DFT results

AuCu3-type ThSn3, biaxially strained by -2% in the (001) plane | GGA-PBEsol | wavenumber of the lowest-lying optical phonon at the Brillouin zone centre (negative if imaginary) 75.13 cm-1
Ca2AsCl (space group P3m1) | LDA | wavenumber of the lowest-lying optical phonon at the Brillouin zone centre (negative if imaginary) 98.57 cm-1
MnCoB2 (space group I-4m2) | PET-OMat-S (machine-learned potential) | wavenumber of the lowest-lying optical phonon at the Brillouin zone centre (negative if imaginary) 184.9 cm-1
Ga2AlBN4 (space group Cm) | PET-MAD-S 1.6 (machine-learned potential) | wavenumber of the lowest-lying optical phonon at the Brillouin zone centre (negative if imaginary) 143.3 cm-1
MgCd2ZnSe4 (space group Amm2), under uniaxial strain of -3.6% in the [100] direction, other dimensions fixed | GGA-PBEsol | wavenumber of the lowest-lying optical phonon at the Brillouin zone centre (negative if imaginary) 27.54 cm-1
Cd2ZnSeTe2 (space group P3m1), +0.75% biaxial strain in the (0001) plane | GGA-PBEsol | wavenumber of the lowest-lying optical phonon at the Brillouin zone centre (negative if imaginary) 30.68 cm-1
NaNO2 (space group Imm2) | GGA-PBE | wavenumber of the lowest-lying optical phonon at the Brillouin zone centre (negative if imaginary) 122.8 cm-1 | relative permittivity εr (electronic contribution, averaged over directions) 2.206 | directionally averaged long-wavelength refractive index 1.485; vs experimental value: refractive index = 1.3455 (single crystal, at 576.2 nm, least principal value)
Mg4ZnO5 (space group I4/mmm) | MACE-MPA-0 (machine-learned potential) | wavenumber of the lowest-lying optical phonon at the Brillouin zone centre (negative if imaginary) 125.4 cm-1
Ni2AgCuAl2 (space group Amm2) | MACE-MPA-0 (machine-learned potential) | wavenumber of the lowest-lying optical phonon at the Brillouin zone centre (negative if imaginary) -45.84 cm-1
HfGeO4 (space group C2/m) | GGA-PBEsol | wavenumber of the lowest-lying optical phonon at the Brillouin zone centre (negative if imaginary) 79.60 cm-1
SnSe2, sheet, -1.5% biaxial strain in its plane | GGA-PBE | wavenumber of the lowest-lying optical phonon at the Brillouin zone centre (negative if imaginary) 107.5 cm-1
alpha-PbO | r2SCAN+rVV10 | wavenumber of the lowest-lying optical phonon at the Brillouin zone centre (negative if imaginary) 90.59 cm-1
TiSi2O6 (space group C222), under 4 GPa pressure | GGA-PBEsol | wavenumber of the lowest-lying optical phonon at the Brillouin zone centre (negative if imaginary) -107.0 cm-1
HfTa2O6 (space group P-3m1) | MACE-MPA-0 (machine-learned potential) (remark: doubtful: it relaxed to a cell whose proportions differ from the given one's by over 8%) | wavenumber of the lowest-lying optical phonon at the Brillouin zone centre (negative if imaginary) 61.15 cm-1
CuPt-ordered GaAlAs2 (space group R3m), +3.6% uniaxial strain along [0001] | GFN1-xTB (tight binding) | wavenumber of the lowest-lying optical phonon at the Brillouin zone centre (negative if imaginary) 48.55 cm-1
Zn2SeTe (space group R3m) | AM05 | wavenumber of the lowest-lying optical phonon at the Brillouin zone centre (negative if imaginary) 44.46 cm-1
ScAlN2 (space group C2/m) | GGA-PBEsol | wavenumber of the lowest-lying optical phonon at the Brillouin zone centre (negative if imaginary) 193.8 cm-1
In3GaSe4 (space group P3m1) | PBE+D3(BJ) | wavenumber of the lowest-lying optical phonon at the Brillouin zone centre (negative if imaginary) 18.60 cm-1
Hg2SeTe (space group P3m1), on the lattice of Cd2SeTe | GGA-PBEsol | wavenumber of the lowest-lying optical phonon at the Brillouin zone centre (negative if imaginary) 16.89 cm-1
ScNbO4 (space group Cmmm), +1.5% uniaxial strain along [100] | MACE-MPA-0 (machine-learned potential) | wavenumber of the lowest-lying optical phonon at the Brillouin zone centre (negative if imaginary) -128.7 cm-1
C15 ScAl2 (space group Fd-3m) | GGA-PBEsol | wavenumber of the lowest-lying optical phonon at the Brillouin zone centre (negative if imaginary) 159.6 cm-1
AgAu2Pt (space group F-43m), on the lattice of AgAu2In | GGA-PBEsol | wavenumber of the lowest-lying optical phonon at the Brillouin zone centre (negative if imaginary) 61.62 cm-1
HfTaTi2O8 (space group Cmmm) | SevenNet-l3i5 (machine-learned potential) | wavenumber of the lowest-lying optical phonon at the Brillouin zone centre (negative if imaginary) 67.06 cm-1
6H-SiC (space group P63mc), started as P63mc (form 2) | GGA-PBEsol | wavenumber of the lowest-lying optical phonon at the Brillouin zone centre (negative if imaginary) 139.4 cm-1 | relative permittivity εr (electronic contribution, averaged over directions) 7.182 | directionally averaged long-wavelength refractive index 2.680 | signed birefringence (nε − nω) 0.046; vs experimental value: electronic permittivity = 6.52 (6H), refractive index = 2.6 (6H, visible range), size of the birefringence = 0.043 (6-layer polytype, at 589 nm, Thibault's sodium-light value)
TiO2 (space group P3221), biaxially strained by +0.8% in the (0001) plane | GGA-PBE | wavenumber of the lowest-lying optical phonon at the Brillouin zone centre (negative if imaginary) 34.59 cm-1
GeSi13 (space group R3m) | GFN1-xTB (tight binding) | wavenumber of the lowest-lying optical phonon at the Brillouin zone centre (negative if imaginary) 50.55 cm-1
HfWO5 (space group Pmma) | WC | wavenumber of the lowest-lying optical phonon at the Brillouin zone centre (negative if imaginary) -160.2 cm-1
Ag2AuIn3Sn2 (space group Pm) | SevenNet-l3i5 (machine-learned potential) | wavenumber of the lowest-lying optical phonon at the Brillouin zone centre (negative if imaginary) 30.36 cm-1
SnSiGe2 (space group P-4m2), -1% uniaxial strain along [100] | GGA-PBE | wavenumber of the lowest-lying optical phonon at the Brillouin zone centre (negative if imaginary) 67.46 cm-1
RbYOTe (space group Pmm2) | MACE-MPA-0 (machine-learned potential) | wavenumber of the lowest-lying optical phonon at the Brillouin zone centre (negative if imaginary) 24.43 cm-1
ZrMg3 (space group Pm-3m), cell parameters taken from ZrCd3 | GGA-PBE | wavenumber of the lowest-lying optical phonon at the Brillouin zone centre (negative if imaginary) 195.1 cm-1
cubic HfO2 (space group Fm-3m) | revPBE | wavenumber of the lowest-lying optical phonon at the Brillouin zone centre (negative if imaginary) 231.6 cm-1